## zinc-blende BeSe in F-43m, at p = 10 GPa
GGA-PBEsol results
ε∞ (isotropic average): 6.285
zero-frequency electronic refractive index (directional average): 2.507
double refraction (ne − no): 0.000
expt.: BeSe (F-43m) at ambient pressure: electronic permittivity = 6.1

## rhombohedral ordered InAs₀.₅Sb₀.₅ in R-3m
SOGGA11 results
volume per atom: 25.8 A^3/atom

## orthorhombic B₄BaNb in Cmmm
PET-MAD-S 1.6 (machine-learned potential) results
largest normal-mode wavenumber at the simulation cell's Brillouin-zone center: 727.9 1/cm

## orthorhombic Al₂CuMgPt₂Zr₃ in Amm2
PET-OMat-S (machine-learned potential) results
Hill-averaged shear modulus GH: 58.89 GPa
VRH Young's modulus: 152.6 GPa
Hill-averaged Poisson ratio: 0.295
polycrystalline longitudinal sound velocity: 4.948 km s⁻¹
transverse elastic wave velocity in the polycrystal: 2.667 km s⁻¹
Debye temperature (elastic): 338.5 K